- BiSb$_{5}$Te$_{9}$ (space group #156), neutral Sb vacancy (VSb) (site 3 of 5), 45-atom host supercell: LDA (remark: doubtful) net μ$_{spin}$ per cell 0.000 μ_B, largest local spin magnetic moment μ$_{spin}$ 0.000 μ_B
- α-Pd$_{3}$Nb, substitutional Li on the Pd site (LiPd) (site 1 of 2), 3.7% Li doping: PBEsol mean density of states in a window of roughly ±0.4 eV centred on E$_{F}$ 0.507 states/eV per atom
- Cs2K2Zn4SbP3 (space group Cm): r2SCAN volume per atom 28.1 Å3/atom
- RuAgO4 (space group P-1), (010) surface, 4.8 Å film: HSE12s (remark: doubtful) E$_{vac}$ − E$_{CBM}$ 5.99 eV
- Zr$_{2}$InN (zirconium indium nitride) (space group #166), (11-20) slab, 4.9 Å thick film: HSE12s mean density of states in a window of roughly ±0.2 eV centred on E$_{F}$ 0.418 states/eV per atom
- W$_{3}$MoC$_{4}$ (tungsten molybdenum carbide), (100)-cut slab, ~7 Å thick ({11-20} of the parent hexagonal lattice), outermost Mo replaced by Nb: PBEsol average nearest-neighbor distance 2.108 Å, thickness between the outermost atoms 5.846 Å, nearest-neighbor distance between a substituted site and the rest of the film 2.081 Å
- Sc$_{3}$S$_{4}$ (scandium sulfide) (space group #2), substitutional Se on the S site (SeS) (4-fold site), site fraction 1/16: r2SCAN lattice parameter along the a axis 3.685 Å, lattice parameter b 6.386 Å, c 6.421 Å, average bond length at the dopant site (4 nearest neighbors) 2.655 Å, relative variation of the volume per atom 0.685 %
- Hf3ZrS2Se6 (space group Pm): TPSS directional harmonic mean hole mass ⟨1/m$_{h}$*⟩⁻¹ 0.274 m₀
- Ag-Cu-Al compound Ag$_{2}$Cu$_{2}$Al (space group #156), neutral Al on the Cu site (AlCu) (site 2 of 4), 40-atom cell, chemical potentials of the pure elements: PBEsol defect formation energy -0.30 eV
- Co-Pd compound Co$_{3}$Pd (space group #194), (10-10) slab, 8.9 Å thick film: PBEsol surface formation energy 2.23 J/m2
- NbO$_{2}$ (niobium(IV) oxide) (space group #14): vdW-DF-cx (remark: doubtful: the gap is so narrow that the bands may be crossed or inverted) calculated min. direct gap 0.552 eV
- α-iron disilicide, (101) slab, 7.1 Å thick film: r2SCAN electron work function 4.61 eV; vs observed: FeSi2 (Cmce): work function 4.7 eV (film, ultraviolet photoelectron spectroscopy)